{"compound": "C15 LaRh2", "space_group": "Fd-3m", "method": "rev-vdW-DF2", "lattice constant a [Å]": 7.640, "expt.": "a = 7.64 Å (C15 Cu2Mg type)"}
{"compound": "hexagonal Mn3Ge", "space_group": "P63/mmc, no. 194", "method": "DFT-PBEsol", "lattice constant a [Å]": 5.080, "lattice constant c [Å]": 4.138, "expt.": "a = 5.347 Å (D0_19, composition Mn3.4Ge)"}
{"compound": "LaTe3", "space_group": "Cmcm, no. 63", "method": "optB88-vdW", "lattice constant a [Å]": 4.443, "lattice constant b [Å]": 26.663, "lattice constant c [Å]": 4.444, "expt.": "a = 4.404, c = 4.421 Å (single crystal, synchrotron X-ray diffraction, on the paper's own axes)"}
{"compound": "K3NaSn3Se8", "space_group": "P4/nbm, no. 125", "method": "B3LYP", "calculated band gap [eV]": 2.65, "expt.": "K3NaSn3Se8 (tetragonal): band gap 2.2 eV"}
{"compound": "KTA (KTiO(AsO4))", "method": "DFT (LDA)", "static permittivity": 20.2, "expt.": "static permittivity 18"}
{"compound": "Ba2B10O17", "space_group": "P-1, no. 2", "system": "on the r2SCAN structure", "method": "r²SCAN0", "calculated least direct gap [eV]": 8.80}
{"compound": "Li2MoO3(TeO3)", "space_group": "P21/c, no. 14", "system": "on the r2SCAN structure", "method": "DD-RSH-CAM with spin-orbit coupling", "calculated least direct gap [eV]": 5.50}
{"compound": "orthorhombic CaZrO3", "method": "DFT (LDA)", "bulk modulus [GPa]": 173, "expt.": "bulk modulus 154 GPa (GdFeO3-type perovskite, isothermal, from high-pressure compression)"}
{"compound": "pyrite-type MnSe2", "space_group": "Pa-3, no. 205", "system": "on the r2SCAN structure", "method": "G0W0@r²SCAN", "calculated band gap [eV]": 1.41}
{"compound": "NaInTe2", "space_group": "I4/mcm, no. 140", "method": "optB88-vdW", "lattice constant a [Å]": 8.334, "lattice constant c [Å]": 7.257, "expt.": "a = 8.33, c = 7.27 Å"}
{"compound": "rock-salt NiO", "method": "r²SCAN0", "energy of formation [eV/atom]": -1.89, "expt.": "formation enthalpy -244 kJ/mol (298 K)"}
{"compound": "Ge", "method": "HSEsol", "elastic constant C33 [GPa]": 135, "elastic constant C44 [GPa]": 71.1, "elastic constant C66 [GPa]": 71.1, "expt.": "C44 67.1 GPa (at room temperature, by ultrasonic waves, on a single crystal)"}
{"compound": "alpha-CdSO4", "space_group": "Pmn21", "method": "DFT-r2SCAN", "energy of formation [eV/atom]": -1.53, "expt.": "formation enthalpy -925.9 kJ/mol (298 K)"}
{"compound": "SrB4O7", "space_group": "Pmn21, no. 31", "method": "B3LYP", "volume [Å³/atom]": 8.6, "expt.": "volume 8.37 Å³/atom (diffraction)"}
{"compound": "CeB4", "space_group": "P4/mbm, no. 127", "method": "BEEF-vdW", "energy of formation [eV/atom]": -0.62}
{"compound": "Nb2SnC MAX phase", "space_group": "P63/mmc, no. 194", "method": "rev-vdW-DF2", "isotropic shear modulus [GPa]": 83.9, "isotropic Young's modulus [GPa]": 216, "isotropic Poisson's ratio": 0.286, "elastic constant C11 [GPa]": 261, "elastic constant C12 [GPa]": 102, "elastic constant C13 [GPa]": 132, "expt.": "Young's modulus 216 GPa"}
{"compound": "ThOS", "space_group": "P4/nmm", "method": "rev-vdW-DF2", "energy of formation [eV/atom]": -3.22}
{"compound": "HfRh3", "space_group": "Pm-3m", "method": "rev-vdW-DF2", "volume [Å³/atom]": 15.0, "expt.": "volume 14.96 Å³/atom (diffraction)"}
{"compound": "Na2SrGeS4", "space_group": "R3c", "method": "SCAN", "energy of formation [eV/atom]": -1.38}
{"compound": "CaZn2P2", "space_group": "P-3m1, no. 164", "method": "B3LYP", "calculated band gap [eV]": 2.03}
{"compound": "rock-salt RbF", "method": "r²SCAN+D3", "energy of formation [eV/atom]": -2.92, "expt.": "formation enthalpy -558 kJ/mol, or -2.89 eV/atom (298 K, thermochemical tables)"}
{"compound": "Fe2B2O5", "space_group": "P-1, no. 2", "system": "on the r2SCAN+U structure", "method": "LC-ωPBE", "calculated least direct gap [eV]": 9.63, "expt.": "band gap 3.6 eV (absorption edge from diffuse reflectance)"}
{"compound": "L12 CoPt3", "method": "r²SCANh", "isotropic shear modulus [GPa]": 94.5, "isotropic Young's modulus [GPa]": 250, "isotropic Poisson's ratio": 0.326, "elastic constant C11 [GPa]": 329, "elastic constant C12 [GPa]": 195, "elastic constant C13 [GPa]": 195, "expt.": "C11 297 GPa (L12 ordered (Cu3Au type), single crystal, 300 K, inelastic neutron scattering)"}
{"compound": "Sr-åkermanite (Sr2MgSi2O7)", "space_group": "P-421m, no. 113", "system": "on the r2SCAN structure", "method": "QSGW", "calculated least direct gap [eV]": 9.71}